Cd2Zn3SSe4 in R3m was studied in Stillinger-Weber (force field) (remark: without LO-TO splitting), where its highest zone-center phonon frequency equals 423 cm-1.
AuPt<sub>3</sub> in Pmmm was studied in HSE06, where its density of states within about 0.2 eV of the Fermi level equals 0.916 states/eV per atom and its mean Fermi velocity equals 4.202 10⁵ m/s.
InGa4As2Sb3 in R3m (+0.75% uniaxial strain along [0001]) was studied in PBEsol, where its density of states within about 0.2 eV of the Fermi level equals 0.029 states/eV per atom, its energy relative to the unstrained cell equals 0.470 meV/atom and its uniaxial stress, positive in tension equals 0.738 GPa.
Y4NS3 in I4/mmm was studied in HSE12s, where its density of states within about 0.2 eV of the Fermi level equals 0.318 states/eV per atom.
Within r2SCAN+SOC, Sc<sub>4</sub>SeTe<sub>5</sub> in R-3m (remark: doubtful: it includes the strain energy of another functional's geometry) is found to have a formation energy of -1.47 eV/atom.
Within optB88-vdW, B1 InN (-1.6% (110) biaxial strain) (remark: without LO-TO splitting) is found to have a highest zone-center phonon frequency of 295 cm-1. Experimentally, InN (F-43m) has a highest zone-centre phonon of 457 cm⁻¹ (film, Raman scattering).
Ba4SSe3 in Cmmm was studied in HSE06, where its calculated smallest direct gap equals 2.914 eV.
Within r²SCAN, GaAl6Sb3As4 in C2/m (remark: without LO-TO splitting) is found to have a highest zone-center phonon frequency of 278 cm-1.
Within r²SCAN, CuInSn in F-43m is found to have a volume of 21.3 Å³/atom.
Within rVV10, AlSnTe<sub>3</sub> in P-31m is found to have an elastic constant C33 of 31.38 GPa, an elastic constant C44 of 1.32 GPa and a Poisson's ratio (Hill average) of 0.366.
Ag<sub>4</sub>LiI<sub>5</sub> in R-3m was studied in PBEsol, where its calculated band gap equals 0.81 eV.
La<sub>2</sub>Fe<sub>2</sub>O<sub>3</sub>S<sub>2</sub> in I4/mmm was studied in mBEEF, where its volume equals 16.4 Å³/atom.
Within r²SCAN, ScHfIr2 in Fm-3m is found to have a calculated band gap of 0.00 eV.
BaIn<sub>2</sub> in P6/mmm was studied in r²SCAN, where its elastic constant C13 equals 16.20 GPa, its elastic constant C33 equals 41.83 GPa, its elastic constant C44 equals 18.89 GPa, its Poisson's ratio (Hill average) equals 0.229, its longitudinal speed of sound in a polycrystal equals 3.301 km/s and its transverse speed of sound in a polycrystal equals 1.957 km/s.
ScZrCu<sub>6</sub> in P4/mmm was studied in HSE06, where its density of states within about 0.2 eV of the Fermi level equals 0.639 states/eV per atom.
CuAl<sub>2</sub>Se<sub>4</sub> in P-42m was studied in PBEsol, where its bulk modulus equals 46 GPa.
Within PBEsol, In2BP2Sb in P3m1 (remark: without LO-TO splitting) is found to have a highest zone-center phonon frequency of 515 cm-1.
Within SevenNet-l3i5 (machine-learned potential), KNi2Se2 in I4/mmm (at 8 GPa) is found to have a volume of 17.2 Å³/atom. When KNi2Se2 (I4/mmm) at ambient pressure is measured, the volume is 20.49 Å³/atom (300 K, diffraction).
HfPdCu<sub>4</sub> in F-43m was studied in PET-OMat-S (machine-learned potential), where its shear modulus (Hill average) equals 57.44 GPa, its Young's modulus (Hill average) equals 153.0 GPa, its elastic constant C11 equals 228.8 GPa, its elastic constant C12 equals 112.8 GPa, its elastic constant C44 equals 57.08 GPa and its Poisson's ratio (Hill average) equals 0.332.
BaZrF<sub>6</sub> in Cmme (+3% (001) biaxial strain) was studied in LDA (remark: doubtful: it relaxed to a cell whose proportions differ from the given one's by over 8%), where its energy relative to the unstrained cell equals 13.62 meV/atom and its mean in-plane stress, positive in tension equals 5.172 GPa.
SnPbSeTe in C2 was studied in HSE06, where its formation energy equals -0.41 eV/atom.
Within HISS+SOC, NaCdIrH<sub>6</sub> in F-43m is found to have a lowest optical phonon at the zone centre (negative if imaginary) of 67.92 cm⁻¹.
Within PBEsol, VPt in P4/mmm is found to have a lowest optical phonon at the zone centre (negative if imaginary) of 174.9 cm⁻¹.
ZrNi4Au in F-43m was studied in HISS, where its bulk modulus equals 206 GPa.
SrGaN in P4/nmm was studied in optB88-vdW, where its formation energy equals -0.81 eV/atom.
LaPdIn2Si in Imm2 was studied in PET-OMat-S (machine-learned potential), where its bulk modulus equals 73 GPa.
Within PBEsol, Sc3Sn in P63/mmc is found to have a volume of 22.0 Å³/atom.
Within LDA, K<sub>2</sub>NaBi in F-43m is found to have a formation energy of -0.44 eV/atom.
K2ThCu2S4 in C2/m (+1% biaxial strain in the (100) plane) was studied in r²SCAN, where its longest distance from K to its first shell of neighbours equals 3.745 Å and its strain normal to the (100) plane equals -0.517 %.
Hf<sub>2</sub>SnS<sub>4</sub>Te<sub>2</sub> in Cm was studied in rVV10, where its bulk modulus equals 23 GPa.
Within r²SCAN, Sr<sub>2</sub>CN<sub>2</sub>F<sub>2</sub> in P-3m1 is found to have a calculated smallest direct gap of 4.122 eV.
Rb2PtC2 in P-3m1 was studied in HSE06, where its calculated band gap equals 1.84 eV.